RaTcO3 [P6_3/mmc] was studied in DFT-HSE06, where its calculated least direct gap equals 3.15 eV.
Sc3Hf3Hg2PbB8N [P3m1] (NM calculation) was studied in DFT-r2SCAN, where its formation energy equals -0.9 eV/atom.
A (111) slab of LiMgMnIn12Al2As16 [Fmm2] was studied in DFT-r2SCAN, where its adsorption energy of whole H2O in r2SCAN equals -1.15 eV.
TaVMo2B4 [Pm] was studied in DFT-r2SCAN, where its net magnetic moment equals 0.0 μB/atom.
Within DFT-r2SCAN, LaTiF7 [P2_1] is found to have a shear modulus of 23 GPa and a Young's modulus of 59 GPa.
LiSr3PaN4 [Pnna] was studied in DFT-r2SCAN, where its calculated band gap equals 1.0 eV.
Within a learned potential, on a structure that the potential relaxed and DFT didn't, InTaO3 [Fd-3m] is found to have a volume by a learned potential, on a structure that it relaxed and DFT didn't of 14.65 Å³ per atom, a formation energy by a learned potential, on a structure that it relaxed and DFT didn't of -2.441 eV per atom and an energy above rivals by a learned potential, on a structure that it relaxed and DFT didn't of 64 meV per atom.
Within DFT-r2SCAN, Ra2ZrTaO6 [R-3m] is found to have a net magnetic moment of 0.0 μB/atom.
A dilute P dopant in Ni4GeSi7 [P-43m] was studied in DFT-r2SCAN, where its heat of solution of P equals 0.14 eV, its heat of solution of P at saturation equals 0.45 eV, its change of volume by one atom of P equals -1.4 Å³ and its excess of the heat at saturation over that from the element equals 0.31 eV.
Within r²SCAN+U, a (3-2-18) slab of BaNi3O7 [R-3] (NM calculation) is found to have a surface energy of 1.1 J/m2.
Within DFT-r2SCAN, ErNi2Al [P63/mmc] is found to have a volume of 16 Å³/atom.
Experiment gives VPt3 (I4/mmm) a saturation moment per atom of 0.025 μB (4.2 K, high-field magnetization to 150 kOe). Experiment gives VPt3 (phase not stated) an ordered moment of 1 μB (for V, 1.7 K, atomically ordered). Within DFT-r2SCAN, TiAl3-type VPt3 is found to have a largest atomic moment of 1.37 μB, a magnetisation of 0.00 T, a size of the spin polarisation at Fermi level of 0.00 % and a lead of parallel spins over the best other order of -21 meV per magnetic atom.
A Rb dopant on a Sr site (Rb_Sr) in BaSr3Te2Se2 [R-3m] was studied in r²SCAN, against HSE06's band edges, where its defect's deepest level, from the nearer band edge equals 0.27 eV and its defect's acceptor level, above the valence-band top equals 0.27 eV.
Within DFT-r2SCAN, InGa2Al3As6 [P31m] is found to have a formation energy of -0.5 eV/atom.
Within r²SCAN+U, copper niobate [I222] is found to have a shear modulus of 82 GPa and a Young's modulus of 213 GPa.
A neutral N-site vacancy (V_N) in MnTi2N3 [P-3m1] (N-rich growth conditions) was studied in DFT-r2SCAN, where its formation energy equals 0.6 eV.